First-principles data

1. Zn8S3Se3Te2 [P3m1]: DFT-LDA ΔEf -0.6 eV per atom
2. ordered W0.5Mo0.5O3 [P4/n]: GGA-PBE a 5.262 angstrom, ρ 5.471 g/cm3, avg. NN distance rNN 1.815 angstrom
3. NbAl2 [I4/mmm], at the lattice parameters of MoAl2: GGA-PBEsol DOS near EF (about ±0.2 eV) 1.046 states/eV per atom, Fermi velocity averaged over the Fermi surface 3.301 10⁵ m/s
4. CsCl-type IrGa: WC atomic volume 14 Å³/atom [measured: volume 13.55 Å³/atom (diffraction)]
5. VW2Ge3Si3 [I4mm]: PET-OMat-S (machine-learned potential) (remark: without LO-TO splitting) highest-frequency Γ mode without LO–TO splitting 389 1/cm
6. ordered Ta1.5Nb1.5Zn2 [Amm2]: MACE-MPA-0 (machine-learned potential) minimum optical phonon frequency ω_min at the Γ point (imaginary modes negative) 47.25 1/cm
7. Sr3CrN3 [P63/m], +3% axial strain along [0001] at fixed cross-section: GGA-PBE DOS near EF (about ±0.4 eV) 0.275 states/eV per atom, strain-induced change in total energy 5.701 meV/atom, applied uniaxial stress (σ > 0 for tension) 3.026 GPa
8. In [Im-3m]: PET-OMat-S (machine-learned potential) atomic volume 28 Å³/atom [measured: In (I4/mmm): volume 26.14 Å³/atom (diffraction)]
9. TiVO4 [P21/m], under biaxial strain of -3% in the (100) plane: GGA-PBE (remark: doubtful: the cells may differ in a second way, such as a distortion that only some of them made, so their differences needn't come from the stated change) ρ 2.918 g/cm3, avg. NN distance rNN 1.786 angstrom, smallest first-neighbour distance of vanadium 1.698 angstrom, longest V–X distance (X = first-shell neighbor) 1.934 angstrom, out-of-plane strain ε⊥ for the (100) orientation -0.033 %
10. AuCuSn2 [Pnnm], under biaxial strain of +3% in the (100) plane: PET-OMat-S (machine-learned potential) atomic volume 23 Å³/atom
11. MoAg [Cmmm]: GGA-PBEsol a 3.346 angstrom, lattice constant b 4.062 angstrom, c-axis length 4.639 angstrom, ρ 10.74 g/cm3, avg. NN distance rNN 2.631 angstrom, smallest first-neighbour distance of molybdenum 2.631 angstrom
12. SnGe3Te4 [Cm], -1.5% biaxial strain in the (001) plane: GGA-PBEsol (remark: doubtful: the gap is so narrow that the bands may be inverted) CBM effective mass 0.24 m₀
13. Ga3PAsSb [Imm2], +1% biaxial strain in the (001) plane, other dimensions held: GGA-PBEsol calculated min. direct gap 0.166 eV
14. SiC [P3m1], at 2 GPa: GGA-PBE DOS near EF (about ±0.2 eV) 0.188 states/eV per atom
15. Pb2YNbO6 [Fm-3m]: SevenNet-l3i5 (machine-learned potential) (remark: without LO-TO splitting) highest-frequency Γ mode without LO–TO splitting 794 1/cm
16. Sc2BiAlO6 [R3]: GGA-PBE CBM effective mass 0.84 m₀